Pr₁₂Ni₅Tl (space group Immm) was studied in r²SCAN, where its volume equals 27.9 Å³ per atom.

La3MgAl8 (space group P-4m2) was studied in r²SCAN, where its volume equals 21.7 Å³ per atom.

Within r²SCAN+U, cuprous oxide (space group C2/m) is found to have a volume of 12.9 Å³ per atom. When Cu2O (Pn-3m) is measured, the volume is 12.96 Å³/atom (diffraction).

Within r²SCAN+rVV10, NaBi₃O₃SICl (space group Pmma) is found to have a volume of 21.6 Å³ per atom.

Within r²SCAN+rVV10, AcAsS (space group Pnma) is found to have a volume of 26.3 Å³ per atom.

Within r²SCAN, thallium(III) fluoride (space group Pnma) is found to have a volume of 12.5 Å³ per atom. In the lab, it shows a volume of 12.25 Å³/atom (diffraction).

LaIr₄Sb₁₂ (space group Im3̄) was studied in r²SCAN+rVV10, where its volume equals 24.2 Å³ per atom.

germanium arsenide (space group P6₃/m) was studied in r²SCAN, where its volume equals 38.3 Å³ per atom.

Within r²SCAN, YHfBe₂Si₂ (space group P3̄m1) is found to have a volume of 15.7 Å³ per atom.

Cu2ZnSiTe4 (space group Pc) was studied in HSE, where its volume equals 27.0 Å³ per atom.

Within r²SCAN, aluminum monofluoride (space group F4̄3m) is found to have a volume of 20.6 Å³ per atom.

Within r²SCAN+rVV10, Mo₃As₄ (space group P6₃/m) is found to have a volume of 19.4 Å³ per atom.

YGaI (space group P-3m1) was studied in r²SCAN+D4, where its volume equals 28.9 Å³ per atom.

Within r²SCAN, Mg₃₅Se (space group Pm) is found to have a volume of 22.6 Å³ per atom.

SbAsTe2S (space group P21/c) was studied in HSE06+D3, where its volume equals 27.5 Å³ per atom.

CsRhAuGe₂ (space group F222) was studied in r²SCAN, where its volume equals 26.2 Å³ per atom.

dry ice (carbon dioxide) was studied in r²SCAN, where its volume equals 14.5 Å³ per atom. As measured, it has a volume of 14.82 Å³/atom (150 K, diffraction).

BaLa₇As₆TeS (space group Pmmm) was studied in r²SCAN+rVV10, where its volume equals 30.3 Å³ per atom.

Within r²SCAN+rVV10, SrZn₃O₄ (space group P2/c) is found to have a volume of 13.5 Å³ per atom.

GeWO4 (space group Cc) was studied in r²SCAN, where its volume equals 13.1 Å³ per atom.

NaV₂O₅ (space group P1̄) was studied in r²SCAN, where its volume equals 12.9 Å³ per atom. When NaV2O5 (Pmmn) is measured, the volume is 12.25 Å³/atom (295 K, diffraction).

Within r²SCAN+rVV10, ZnBe₄Se₅ (space group I4̄) is found to have a volume of 18.0 Å³ per atom.

cadmium pyrovanadate (space group I4₁md) was studied in r²SCAN+U, where its volume equals 11.4 Å³ per atom. Experimentally, Cd2V2O7 (P-1) has a volume of 12.79 Å³/atom (296 K, diffraction).

Within rev-vdW-DF2, Li₃Ti₄Cl₁₁ (space group P3) is found to have a volume of 20.5 Å³ per atom.

ScHf3C4 (space group P2/m) was studied in r²SCAN, where its volume equals 12.9 Å³ per atom.

Within r²SCAN, Ti₂InO (space group C2/m) (spin-restricted) is found to have a volume of 14.6 Å³ per atom.

Ba7BiCu4Ir4O24 (space group P1) was studied in HSE, where its volume equals 13.3 Å³ per atom.

LiVO₂ (space group C2/m) was studied in r²SCAN+U, where its volume equals 8.9 Å³ per atom.

Rb₂ZnO₂ (space group Ibam) was studied in r²SCAN+rVV10, where its volume equals 18.4 Å³ per atom. Experimentally, Rb2ZnO2 (P21/c) has a volume of 21.15 Å³/atom (diffraction).

Within r²SCAN, Ta36InSi17C18 (space group P-6m2) is found to have a volume of 13.8 Å³ per atom.

Within r²SCAN, α-bismuth triborate (space group C2) is found to have a volume of 11.3 Å³ per atom. Experimentally, BiB3O6 (C2) has a volume of 11.13 Å³/atom (diffraction).

NaCuO2 (space group Cmcm) was studied in r²SCAN+U, where its volume equals 12.9 Å³ per atom. As measured, NaCuO2 (C2/m) has a volume of 11.45 Å³/atom (diffraction).